{"formula": "cubic AlLa₃C", "sg": "Pm3̄m", "xc": "DFT (r2SCAN)", "cell parameter a [angstrom]": 5.220}
{"formula": "Ge-doped polar orthorhombic ZrO₂ (Pca2₁) with Ge on 6.25% of cation sites", "case": "(001) film, ε_xx = ε_yy = 0%, single SQS cell (Zr₃₀Ge₂O₆₄)", "xc": "DFT (LDA)", "remark": "not checked against measurements", "a-axis lattice constant [angstrom]": 5.228, "b-axis length [angstrom]": 4.998, "cell length c [angstrom]": 5.019}
{"formula": "Ca/Ta co-substituted AlN in the layered hexagonal phase, kept flat, with cation-site fractions of 16.7% and 8.33%, respectively", "case": "stress-free, Al₃₆Ca₈Ta₄N₄₈ SQS supercell, one configuration", "xc": "DFT (LDA)", "remark": "not checked against measurements", "a-axis lattice constant [angstrom]": 3.419, "cell length c [angstrom]": 4.256}
{"formula": "cubic AlNbRu₂", "sg": "Fm3̄m", "xc": "DFT (r2SCAN)", "remark": "it has a gap in HSE06, so may be no metal", "cell parameter a [angstrom]": 6.1545, "observed": "a = 6.15 Å (295 K, powder X-ray diffraction)"}
{"formula": "La-doped, O-deficient Pca2_1 HfO₂ with La on 6.25% of cation sites and O vacancies on 1.56% (charge-compensating) plus 3.12% (uncompensated) of the O sites", "case": "stress-free, Hf₃₀La₂O₆₁ SQS supercell, one configuration", "xc": "DFT (LDA)", "remark": "not checked against measurements", "a-axis lattice constant [angstrom]": 5.200, "b-axis length [angstrom]": 4.992, "cell length c [angstrom]": 5.029}
{"formula": "polar orthorhombic (Pca21) HfO2", "case": "(011) film at -3% biaxial strain", "xc": "DFT (r2SCAN)", "remark": "not checked against measurements", "a-axis lattice constant [angstrom]": 5.089, "b-axis length [angstrom]": 5.040, "cell length c [angstrom]": 5.046}
{"formula": "wurtzite AlN co-doped with Ca (16.7% of cation sites) and Hf (16.7% of cation sites)", "case": "stress-free, Al₃₂Ca₈Hf₈N₄₈ SQS supercell, one configuration", "xc": "DFT (LDA)", "remark": "not checked against measurements", "a-axis lattice constant [angstrom]": 3.277, "cell length c [angstrom]": 5.084}
{"formula": "B2 GaIr", "xc": "RPBE", "cell parameter a [angstrom]": 3.075, "observed": "a = 3.004 Å (diffraction)"}
{"formula": "orthorhombic BiAg₂O₃", "sg": "Pnna", "case": "a is the shortest and c the longest lattice vector", "xc": "DFT (r2SCAN)", "cell parameter a [angstrom]": 6.044, "b-axis length [angstrom]": 6.248, "cell length c [angstrom]": 9.698, "observed": "a = 5.975, b = 6.311, c = 9.563 Å (diffraction, on the paper's own axes)"}
{"formula": "RuO2", "sg": "P42/mnm", "xc": "DFT (r2SCAN)", "remark": "run without spin, though r2SCAN would give the crystal moments", "cell parameter a [angstrom]": 4.482, "cell length c [angstrom]": 3.110, "observed": "a = 4.497, c = 3.105 Å (rutile)"}
{"formula": "Y-substituted AlN in the zinc blende structure, with an Y cation site fraction of 8.33%", "case": "stress-free, Al₄₄Y₄N₄₈ SQS supercell, one configuration", "xc": "DFT (LDA)", "remark": "not checked against measurements", "a-axis lattice constant [angstrom]": 4.411}
{"formula": "Zn/Zr co-substituted AlN in the layered hexagonal phase, kept flat, with cation-site fractions of 8.33% and 8.33%, respectively", "case": "stress-free, Al₄₀Zn₄Zr₄N₄₈ SQS supercell, one configuration", "xc": "DFT (r2SCAN)", "remark": "not checked against measurements", "a-axis lattice constant [angstrom]": 3.340, "cell length c [angstrom]": 4.276}
{"formula": "wurtzite ZnO with uncompensated vacancies on 2.08% of the O sites", "case": "stress-free, Zn48O47 cell", "xc": "DFT (LDA)", "remark": "not checked against measurements", "a-axis lattice constant [angstrom]": 3.177, "cell length c [angstrom]": 5.136}
{"formula": "cation-deficient rocksalt AlN with 18.8% Zr and 6.25% compensating vacancies on the cation sublattice", "case": "stress-free, Al₃₆Zr₉N₄₈ SQS supercell, one configuration", "xc": "DFT (r2SCAN)", "remark": "not checked against measurements", "a-axis lattice constant [angstrom]": 4.194}
{"formula": "perovskite SrTiO3 with 1 Zn for Ti and 1 O vacancy in 8 formula units", "case": "lowest arrangement found, stress-free, space group P1, pseudocubic axes a ≤ b ≤ c", "xc": "r2SCAN+rVV10", "remark": "not checked against measurements; its symmetry isn't settled", "a-axis lattice constant [angstrom]": 3.889, "cell length b [angstrom]": 3.903, "unit-cell dimension c [angstrom]": 3.910, "volume per formula unit [Å^3]": 59.35, "average cation–anion–cation bond angle between linked octahedra [degrees]": 173.0}
{"formula": "NaCl-type AlN with In substituting 4.17% of the cations", "case": "stress-free, Al₄₆In₂N₄₈ SQS supercell, one configuration", "xc": "DFT (r2SCAN)", "remark": "not checked against measurements", "a-axis lattice constant [angstrom]": 4.072}